Compound & Space group & Case & Method & Mean atomic volume [Å³ per atom] & measured \\
\hline
SbSe$_2$Zr & P$\bar{3}$m1 & - & r2SCAN+rVV10 & 28 & - \\
ClCr$_2$CuS$_3$ & R$\bar{3}$m & - & PBE & 18 & - \\
ordered Cd$_{0.5}$Zn$_{0.5}$Cr$_2$S$_4$ & F$\bar{4}$3m & - & r2SCAN & 19 & - \\
KCoO2 & I-42d & - & r2SCAN+U & 16 & KCoO2 (P4/nmm): volume = 14.36 Å³/atom (diffraction) \\
potassium metaperiodate (KIO$_4$) & P2/c & - & r2SCAN & 16 & KIO4 (I41/a): volume = 17.49 Å³/atom (diffraction) \\
CaCu$_2$MnO$_6$ & C2/m & - & r2SCAN+U & 12 & - \\
ErS$_2$ & P4/nmm & - & PBEsol & 18 & - \\
CuHfKTe$_3$ & Cmcm & - & PBE & 30 & - \\
N$_6$Nb$_5$ & P6$_3$/mcm & - & r2SCAN & 11 & volume = 11.02 Å³/atom (diffraction) \\
BeCN$_2$ & I$\bar{4}$m2 & - & PBE & 10 & - \\
HfFe2Si2 & Pbcm & - & r2SCAN & 13 & - \\
Cs$_4$HfSe$_4$ & P$\bar{4}$2$_1$c & - & PBE & 45 & - \\
cubic Laves phase Fe$_2$Gd & - & - & r2SCAN & 17 & - \\
NiS$_4$Ta$_5$ & Aem2 & - & r2SCAN & 17 & - \\
K$_3$NiO$_3$ & C2/m & - & r2SCAN+rVV10 & 17 & - \\
AcInO$_4$Sr & C2/m & - & r2SCAN & 16 & - \\
B$_4$Ce$_2$Ru$_5$ & Fmmm & no spin & r2SCAN & 14 & - \\
lanthanum tetraboride (LaB$_4$) & P4/mbm & - & r2SCAN & 11 & volume = 11.21 Å³/atom (diffraction) \\
thallium oxalate (Tl$_2$C$_2$O$_4$) & P2$_1$/c & - & r2SCAN+rVV10 & 15 & volume = 15.88 Å³/atom (296 K, diffraction) \\
Bi$_2$O$_5$Se & Cm & - & r2SCAN+rVV10 & 15 & Bi2O5Se (Aem2): volume = 15.91 Å³/atom (293 K, diffraction) \\
RuSeTe & P2/m & - & r2SCAN & 21 & - \\
BN$_4$U$_4$ & Cmcm & - & r2SCAN & 14 & - \\
Na3Co3Ge2O10 & C2/m & - & r2SCAN & 11 & - \\
ordered ZnSe$_{0.5}$S$_{0.5}$ & P$\bar{4}$m2 & - & r2SCAN & 21 & - \\